DFT results

With DFT (LDA), we obtain for cubic LiMgAl4 (No. 216) an average volume per atom of 17.9 Å3/atom. Calculations on orthorhombic GaAl3P4 (No. 25) (-0.75% biaxial strain in the (100) plane) with SevenNet-0+D3(BJ) (machine-learned potential) yield an energy relative to the unstrained structure of 0.950 meV/atom and a mean in-plane stress (negative in compression) of -1.026 GPa. With DFT-r2SCAN, we obtain for tetragonal SnPd2Cu (No. 123) a DOS within ~0.2 eV of EF of 0.397 states/eV per atom, an average vF of 6.990 10⁵ m/s, a Hill-averaged shear modulus GH of 49.32 GPa, a Young's modulus (Voigt–Reuss–Hill average) of 133.9 GPa, a C11 of 201.5 GPa and a C12 of 124.1 GPa. Calculations on triclinic Cu2ZnGeS4 (No. 1) with PET-MAD-S 1.6 (machine-learned potential) yield an average volume per atom of 18.6 Å3/atom. With DFT-PBEsol, we obtain for cubic Sr3PbO4 (No. 221) an E_f of -2.38 eV atom⁻¹. With OFR2, we obtain for cubic MnCo7 (No. 225) a magnetic moment of 1.75 μB per atom. Calculations on TiNbW2Al12 (Pmmm) (+1% uniaxial strain along [100]) with DFT-PBEsol yield a calculated energy band gap of 0.00 eV. Calculations on triclinic GaSe2 (No. 1) with SCAN (remark: doubtful) yield a mh* (harmonic average over directions) of 1.203 m_e. With HSE06+D3(BJ), we obtain for trigonal Pd3Nb2S8 (No. 164) a calculated energy band gap of 2.00 eV. Calculations on tetragonal Pt5Ni (No. 123) (spins alternating (100) planes) with DFT-r2SCAN (remark: doubtful: differences from other cells or methods may come from unequal k-meshes, smearings or other settings) yield a ΔE relative to the ferromagnetic (FM) start of 63.69 meV per Ni atom. Calculations on monoclinic Ti2PtNi (No. 11) with PET-OMat-S (machine-learned potential) yield a compression modulus of 165 GPa. With DFT-r2SCAN, we obtain for triclinic Li4MnVAs3O12 (No. 1) a density of 3.588 g/cc, a lattice constant a of 8.573 Å, a b-axis length of 8.577 Å and a unit cell dimension c of 9.367 Å. Calculations on rhombohedral Pb2CdSnTe4 (No. 160) (-1.5% uniaxial strain along [0001]) with DFT-PBEsol yield an energy relative to the unstrained structure of 0.856 meV/atom and a σ (uniaxial, tension positive) of -0.560 GPa. With DFT-r2SCAN, we obtain for tetragonal MgSc2Rh (No. 123) an average volume per atom of 20.0 Å3/atom. With DFT-PBEsol, we obtain for monoclinic PtI2Br (No. 15) (remark: doubtful: it relaxed to a cell whose proportions differ from the given one's by over 8%) an average volume per atom of 30.8 Å3/atom. With DFT (LDA), we obtain for rhombohedral BaGa2GeO6 (No. 148) an effective mass of electrons of 0.36 m_e. With DFT (LDA), we obtain for cubic ScIrCoGe (No. 216) (at 15 GPa) an average volume per atom of 12.9 Å3/atom. Calculations on rhombohedral GdCuSTe (No. 166) with EV93 yield a calculated energy band gap of 0.72 eV. Calculations on triclinic Zn2Si2PSb2As (No. 1) with DFT-r2SCAN yield an average volume per atom of 23.7 Å3/atom. As measured, PbV2O6 (Pnma) has a band gap of 2.6 eV. With DFT-HSE06, we obtain for PbV2O6 (Pmma) a calculated lowest direct bandgap of 1.450 eV. Calculations on Ti2PdSb3 (P-4m2) with PET-OMat-S (machine-learned potential) yield a Hill-averaged shear modulus GH of 34.55 GPa, a Young's modulus (Voigt–Reuss–Hill average) of 92.51 GPa, a C11 of 122.2 GPa, a C12 of 103.2 GPa, a C13 of 63.59 GPa and a C33 of 156.5 GPa. With rSCAN, we obtain for rhombohedral InSc2Al4N7 (No. 160) (remark: doubtful: it includes the strain energy of another functional's geometry) an E_f of -1.41 eV atom⁻¹. Calculations on cubic ZrTiCo2 (No. 225) (-0.8% biaxial strain in the (111) plane) with EAM (force field) yield an average volume per atom of 14.8 Å3/atom. With DFT-PBEsol, we obtain for rhombohedral Sr2AsCl (No. 166) (remark: without LO-TO splitting) a top zone-centre optical mode of 165 cm-1.